Calculated properties

Crystal; Symmetry; Case; expt.; Functional; Remark; E_vac − E_CBM [eV]
orthorhombic ordered CsAuBr₁.₅Cl₁.₅; Fmm2; (110) surface plane, 12.0 Å thick layer; -; HSE06@PBE; doubtful: the k-mesh, or the interpolation on it, may be too coarse; 5.24
tetragonal Y₂Sc₂InN₅ (yttrium scandium indium nitride); I4/mmm; (110) surface plane, 7.1 Å thick layer; -; LDA; -; 3.08
rhombohedral ScAlO₃ (scandium aluminum oxide); R3c; (112̄0) surface plane, 7.6 Å thick layer; -; PBE; -; 2.72
monoclinic Ga₂O₃; -; (100) surface plane, 18.2 Å thick layer; electron affinity = 4 eV (single crystal, (100) face, photoemission spectroscopy); PBE+D3; -; 5.05
YLuCl6; C2; sheet, 1 layer; -; r2SCAN+D3(BJ)-ATM; -; 3.05
α-MoO₃; Pnma; sheet, 2 layers thick; MoO3 (Pnma): electron affinity = 6.4 eV; rev-vdW-DF2; -; 6.99
cubic BaCl₂; Fm3̄m; (110) surface plane, 7.7 Å thick layer; -; PBEsol+D3(BJ); -; 0.44
2H-GaS; -; sheet, 2 layers thick; -; PBE; -; 3.88